compound, space group, system, functional, remark, result, expt.
tetragonal Li2MnCuP2, #122, -, DFT-r2SCAN, -, volume 14.9 Å^3/atom, -
hexagonal barium peroxide (BaO2), #194, -, DFT-r2SCAN, -, density 4.75 g/cm3; energy above the convex hull of competing phases 65 meV/atom; E_coh 4.59 eV per atom, "BaO2 (tetragonal, I4/mmm): density 5.43 g/cm³"
monoclinic LiTlMoO4, #8, -, DFT-r2SCAN, -, total magnetic moment per atom 0.00 μB/atom, -
cubic GdCu, #221, -, DFT-r2SCAN, -, volume 21.2 Å^3/atom, volume 21.47 Å³/atom (diffraction)
rhombohedral potassium bromate (KBrO3), #160, -, G0W0 from r2SCAN, -, offset of the lowest direct bandgap above the fundamental bandgap in one-shot GW before excitonic corrections 0.00 eV, -
tetragonal RbAgCdTe2, #119, -, HSEsol, -, calculated E_gap 1.64 eV, -
orthorhombic Sr4AgPSe2, #65, -, DFT-HSE06, -, calculated E_gap 1.52 eV, -
hexagonal Pt2HfSn, #194, -, DFT-PBE, -, formation energy -0.80 eV per atom, -
SiCCl4F4, P-43m, -, r2SCAN+rVV10, -, calculated E_gap 4.72 eV, -
Fe8Co7Rh3, P4/mbm, -, DFT-r2SCAN, -, volume 12.0 Å^3/atom, -
tetragonal Rb3HgBr5, #140, -, r2SCAN+rVV10, -, total magnetic moment per atom 0.00 μB/atom, -
hexagonal lead germanate (Pb5Ge3O11), #174, -, DFT-HSE06, -, calculated minimum direct energy gap 3.46 eV, "Pb5Ge3O11 (P3): band gap 3.2 eV (single crystal, approximate)"
monoclinic SrB2O3F2, #4, -, DFT-r2SCAN, -, density 4.10 g/cm3; energy above the convex hull of competing phases 9 meV/atom; E_coh 6.25 eV per atom, -
tetragonal Li2UPt2, #139, -, DFT-r2SCAN, -, formation energy -0.62 eV per atom, -
trigonal sodium fluoroborate (NaBF4), #152, -, DFT-r2SCAN, -, shear modulus G 14.9 GPa; Young's modulus 38 GPa, -
monoclinic double perovskite Sr2CrSbO6, #12, -, DFT-r2SCAN, -, largest atomic magnetic moment 2.41 μ_B; saturation magnetic polarisation Js 0.00 T; min(E_non-FM) − EFM -1 meV per magnetic atom, "Sr2CrSbO6 (P-1): ordered moment 2.368 μB (for Cr, 2 K, neutron powder diffraction)"
rhombohedral Zr2SBr2, #160, -, r2SCAN+rVV10, -, density 5.67 g/cm3; energy above the convex hull of competing phases -11 meV/atom; E_coh 5.28 eV per atom; total density of states (TDOS) at EF 0.04 per eV per atom, -
BaSr2WO6, R3, -, PBE0, -, volume 15.4 Å^3/atom, -
monoclinic CsVCl6, #15, -, DFT-PBE, -, formation energy -1.32 eV per atom, -
orthorhombic Pb2CdO2Br2, #36, -, DFT-HSE06, -, calculated minimum direct energy gap 3.50 eV, -
tetragonal Ti2ReCu2, #139, element: H, DFT-r2SCAN, -, mean binding energy of hydrogen in the interstices -0.12 eV per atom; volume increase of the H-filled structure relative to the unfilled host 30.7 %; hydrogen atoms accommodated per host formula unit 4; ΔE vs. competing phases (H-filled host) 233 meV/atom, -
Er3Mo2B10, P6/mmm, -, DFT-PBE, -, density 8.65 g/cm3; energy above the convex hull of competing phases 61 meV/atom; total density of states (TDOS) at EF 0.23 per eV per atom, -
monoclinic Nb4O5I10, #5, -, HSE06+D3, -, calculated E_gap 1.46 eV, -
orthorhombic U2TiO6, #68, -, DFT-r2SCAN, the magnetic order is undecided, largest atomic magnetic moment 1.67 μ_B; saturation magnetic polarisation Js 0.41 T; min(E_non-FM) − EFM 0.0 meV per magnetic atom, -
monoclinic CuVO3, #12, -, DFT-r2SCAN, -, volume 11.1 Å^3/atom, -
rhombohedral Ta4ReRu3, #166, -, DFT-PBE, -, formation energy -0.33 eV per atom, -
orthorhombic LaPdGa, #62, -, DFT-r2SCAN, -, formation energy -0.89 eV per atom, -
hexagonal Hf3Ti2Os3, #193, -, DFT-r2SCAN, -, total magnetic moment per atom 0.00 μB/atom, -
orthorhombic sodium ferrite (NaFeO2), #33, -, r2SCAN+U, -, largest atomic magnetic moment 3.70 μ_B; saturation magnetic polarisation Js 0.00 T; min(E_non-FM) − EFM -282 meV per magnetic atom, "ordered moment 4.2 μB (β, for Fe, 290 K); NaFeO2 (R-3m): saturation moment per atom 1.25 μB (in a saturating field, pulsed-field magnetization to 25 T)"
tetragonal CsMn2SbS, #107, -, r2SCAN+rVV10, -, maximum altermagnetic spin splitting 0.71 eV; mean altermagnetic band splitting 0.296 eV; energy of the lowest non-altermagnetic order relative to the lowest altermagnetic order 1.1 meV per magnetic atom, -
orthorhombic La4BiO4I, #65, -, r2SCAN+rVV10, -, density 6.98 g/cm3; E_coh 6.37 eV per atom, -
orthorhombic SrZr2SnS6, #26, -, DFT-r2SCAN, -, volume 23.9 Å^3/atom, -